compound; symmetry; case; functional; remark; computed smallest direct gap [eV]; experimental value
rhombohedral ordered Ge₀.₇₅Si₀.₂₅; R-3m, no. 166; -; DFT-PBEsol; -; 0.208; -
TiSi3C4; P3m1; (11-20) surface, 7.8 Å film; DFT (r2SCAN); -; 0.997; -
rhombohedral NaInS₂; R-3m, no. 166; -; HSE06@PBE; -; 3.007; -
rhombohedral ordered GaTe₀.₅Se₀.₅; R3m, no. 160; -; PBE+D3(BJ); -; 0.294; GaTe0.5Se0.5 (alloy, monoclinic, C2/m): band gap = 1.8 eV (nanostructure, photoluminescence)
MgRuN2; R3m; (11-20) surface, 9.8 Å film; DFT-PBE; doubtful: the gap is so narrow that the bands may be crossed or inverted; 0.159; -
AlN; Fm-3m; (110) surface, 11.5 Å film; DFT-PBEsol; -; 1.176; AlN (F-43m): smallest direct gap = 5.93 eV (film, spectroscopic ellipsometry)
beta-zirconium nitride chloride; -; -; hybrid DFT (HSE06); -; 3.204; smallest direct gap = 3.4 eV (at an unstated temperature, by optical absorption)
orthorhombic ordered In₀.₄Ga₀.₂Al₀.₄Sb(100) surface; Imm2, no. 44; 4.5 Å thin film; DFT-PBEsol; -; 1.326; -
trigonal ordered HgS₀.₅Se₀.₅(11-20) surface; P3m1, no. 156; 6.4 Å thin film; DFT-PBE; -; 1.293; -
2H-MoTe2; P63/mmc; sheet, 3 layers; PBE0@PBE; -; 2.227; bulk MoTe2 (P63/mmc): smallest direct gap = 1.06 eV (spectroscopic ellipsometry)
marcasite FeTe2; Pnnm; -; DFT-PBE; doubtful: the gap is so narrow that the bands may be crossed or inverted; 0.660; -
rocksalt strontium sulphide(001) surface; Fm-3m, no. 225; 14.8 Å thin film; HSEsol; -; 3.238; bulk SrS (NaCl structure, Fm-3m): smallest direct gap = 4.83 eV (2 K, at X)
rhombohedral SnBi₂Se₂Te₂; R3m, no. 160; 2D sheet, number of layers: 1; hybrid DFT (HSE06); -; 0.615; -
cubic Cu₄OS(110) surface; P-43m, no. 215; 6.4 Å thin film; DFT-PBEsol; -; 0.947; -
triclinic Re₃Se₄Cl; P-1, no. 2; -; HSE06@PBE; -; 1.909; -
tetragonal ordered Sn₀.₅Ge₀.₅Te(110) surface; P4/mmm, no. 123; 9.2 Å thin film; hybrid DFT (HSE06); doubtful: the step to a band edge, which was taken from another method's bands, may not hold here; 0.298; -